compound, space group, system, lab value, method, volume [Å^3/atom]
Ba5YO6, #12, -, -, r²SCAN, 19.6
MgAl3NOF12, Cm, -, -, r2SCAN+rVV10, 13.1
RbInSn3Ge2, #36, -, -, r²SCAN, 30.3
Sr3PbO4, R3m, -, -, r²SCAN, 17.5
CsCl3, Pnma, -, -, HSE06+D3, 33.0
CaV2W4S12, #162, -, -, r2SCAN+rVV10, 18.6
Ba2CaSb2, #122, spin-unpolarized, -, r2SCAN+rVV10, 39.7
RuRh3Be16Al4, #156, -, -, r²SCAN, 9.4
Ag2HgO2, P21/c, -, Ag2HgO2 (P43212): volume = 16.05 Å³/atom (diffraction), r2SCAN+rVV10, 16.5
beryllium polonide, #186, -, -, r²SCAN, 25.3
HgBe4I10, #82, -, -, r²SCAN, 51.3
InTaF6, R-3, -, -, r2SCAN+rVV10, 15.5
chalcopyrite InGaP2, -, -, -, HSE, 22.9
LuBiO4, #65, -, -, r²SCAN, 13.9
Rb5Li4Mg6H7F14, #65, -, -, r2SCAN+rVV10, 11.9
CuZnTiO4, #74, -, -, r2SCAN+U, 10.8
Ta3CuAl2C, #227, -, -, r²SCAN, 14.1
Ti2AsS, #187, -, -, r²SCAN, 16.1
AgNbWO6, #216, -, -, r2SCAN+U, 13.0
Fe7Si6, #148, -, -, r²SCAN, 10.2
CaDy3Ni6P6O2, P4mm, -, -, r²SCAN, 14.3
Y2NiIr, #225, -, -, r²SCAN, 19.6
rubidium tetrafluoroaluminate, #127, -, volume = 13.75 Å³/atom (diffraction), r²SCAN, 13.7
Tl2Ti2O7, #4, -, -, r²SCAN, 11.9